DFT results

Task: estimate the DFT (PBEsol) result for ZnHg2Cd2Te5 (No. 160).
Answer: volume 33 Å³ per atom

Q: What does MACE-MPA-0 (machine-learned potential) give for Hg2CdMgS4 (No. 8)?
A: The bulk modulus is 51 GPa.

Q: What does r2SCAN meta-GGA give for Sr3BSbO3 (P63/mmc)?
A: The lattice constant a is 5.345 Å, the lattice constant c is 13.67 Å, the density is 4.354 g/cm³ and the mean distance to the nearest neighbour is 2.091 Å.

Task: estimate the r2SCAN+D3(BJ) result for ordered In0.5Ga0.5P (No. 65) (at 3 gigapascals) (remark: without LO-TO splitting).
Answer: highest zone-center phonon 405 cm⁻¹
In experiments on In0.5Ga0.5P (alloy, F-43m) at ambient pressure, the highest zone-centre phonon is 372 cm⁻¹ (infrared transmission).

Task: estimate the GW (G0W0 from PBEsol) result for AlGa2InAs4 (No. 25).
Answer: calculated smallest direct gap 1.166 eV

Task: estimate the r2SCAN meta-GGA result for Ta3Ti2W (Cmmm).
Answer: volume 17 Å³ per atom

Task: estimate the r2SCAN meta-GGA result for Mg4TaNbN6 (Cm) (at 5 GPa) (remark: without LO-TO splitting).
Answer: highest zone-center phonon 845 cm⁻¹

Q: What does CHGNet 0.3.0+D3(BJ) (machine-learned potential) give for MgBe5S2Te4 (P3m1) (+1.5% uniaxial strain along [0001])?
A: The volume is 20 Å³ per atom.